Calculated properties

We ran optB88-vdW on a nanosheet of InS and found that its lowest optical phonon at the zone centre (negative if imaginary) is 44.38 cm⁻¹. We ran r2SCAN meta-GGA on tetragonal K$_{3}$Ta$_{2}$NbO$_{9}$ in P4/mmm and found that its electron effective mass is 0.44 electron masses. When TiNbMo2 in P2/m is calculated with r2SCAN meta-GGA, the density of states within about 0.2 eV of the Fermi level is 1.062 states/eV per atom and the mean Fermi velocity is 4.178 10⁵ m/s. When a nanosheet of Hf$_{2}$ZrSe$_{6}$ is calculated with DFT (PBEsol), the calculated band gap is 0.38 eV. We ran DFT-LDA on tetragonal ordered Hf$_{0.5}$Zr$_{0.5}$O$_{2}$ in P$\bar{4}$m2 ((001) in-plane biaxial strain of +1.5%, no out-of-plane cell relaxation) (remark: without LO-TO splitting) and found that its highest zone-center phonon is 655 cm⁻¹. When SnNbS2Se2 in P3m1 is calculated with PBE+D3(BJ), the volume is 21.3 Å³ per atom. We ran r2SCAN meta-GGA on LaNbO3 in Pm-3m and found that its density is 6.995 g/cm³, its mean distance to the nearest neighbour is 2.193 Å, its lattice constant a is 4.050 Å and its mean distance from the La site to its 12 nearest neighbours is 2.864 Å. When it is measured, a = 4.02 Å (cubic, powder, slight oxygen excess, Debye-Scherrer X-ray diffraction). When orthorhombic ordered Sn$_{0.25}$Si$_{0.75}$O$_{2}$ in Immm is calculated with LDA+U, the hole mass (harmonic mean over directions) is 1.323 m_e. When monoclinic ordered InGa$_{0.5}$Al$_{0.5}$S$_{3}$ in Cm is calculated with DFT (PBE), the mean distance from the S site to its first shell of neighbours is 2.525 Å. When orthorhombic BiSbSe$_{2}$I$_{2}$ in Pmn2$_{1}$ ((010) in-plane biaxial strain of -1.5%) is calculated with PBE+D3(BJ), the energy relative to the unstrained cell is 2.372 meV/atom and the mean in-plane stress, positive in tension is -0.831 GPa. We ran DFT (PBE) on zinc-blende Si$_{0.5}$Ge$_{0.5}$ in F$\bar{4}$3m and found that its formation energy is 0.03 eV per atom. We ran DFT (PBEsol) on hexagonal CaZrNi$_{10}$ in P6/mmm (remark: doubtful: it includes the strain energy of another functional's geometry) and found that its formation energy is -0.16 eV per atom. We ran revPBE on HfO2 in P42/nmc and found that its lowest optical phonon at the zone centre (negative if imaginary) is -38.76 cm⁻¹, its mean electronic relative permittivity is 5.017, its long-wavelength refractive index (mean over directions) is 2.240 and its birefringence (extraordinary less ordinary index) is -0.133. Measurements on HfO2 (phase not stated) find an electronic permittivity of 4 (from refractive index squared) and a refractive index of 2.08 (at 480 nm). We ran vdW-DF-cx on tetragonal LaBiAl$_{2}$O$_{6}$ in P4$_{2}$/mcm and found that its volume is 10.9 Å³ per atom. When a nanosheet of IrMoSe$_{4}$ is calculated with DFT (PBE), the largest spin moment on one atom is 0.710 μB. We ran HSE06 hybrid DFT on a nanosheet of TiO$_{2}$ and found that its electron affinity is 4.93 eV. When In2CO in R-3m is calculated with DFT-LDA (remark: doubtful), the density of states within about 0.4 eV of the Fermi level is 0.184 states/eV per atom. We ran DFT (PBEsol) on orthorhombic NaCdSb in Pnma ((100) in-plane biaxial strain of -1.2%) and found that its energy relative to the unstrained cell is 2.027 meV/atom and its mean in-plane stress, positive in tension is -1.069 GPa. We ran DFT (PBEsol) on fct CoPt (at p = 4.5 GPa) and found that its change in volume is -1.683 %. When ZrTiO4 in Cmmm (+1.6% biaxial strain in the (100) plane) is calculated with LAK, the calculated smallest direct gap is 2.737 eV. Experiment gives unstrained ZrTiO4 (alloy, Pbcn) a band gap of 3.65 eV (diffuse reflectance at room temperature). We ran revPBE on orthorhombic SnGa in Aem2 and found that its volume is 27.8 Å³ per atom. When α-PbF$_{2}$ in Pnma ((001) in-plane biaxial strain of +1.2%) is calculated with PBE0@PBE, the calculated band gap is 6.28 eV. When unstrained PbF2 (phase not stated) is measured, the band gap is 5.8 eV (300 K). When trigonal Ge$_{3}$P$_{4}$ in P31c is calculated with r2SCAN meta-GGA, the lowest optical phonon at the zone centre (negative if imaginary) is 60.87 cm⁻¹. We ran CHGNet 0.3.0 (machine-learned potential) on cubic ordered BaZr$_{0.5}$Ti$_{0.5}$O$_{3}$ in Fm$\bar{3}$m (ε_[111] = -1%, uniaxial) and found that its energy relative to the unstrained cell is 0.818 meV/atom and its uniaxial stress, positive in tension is -1.839 GPa.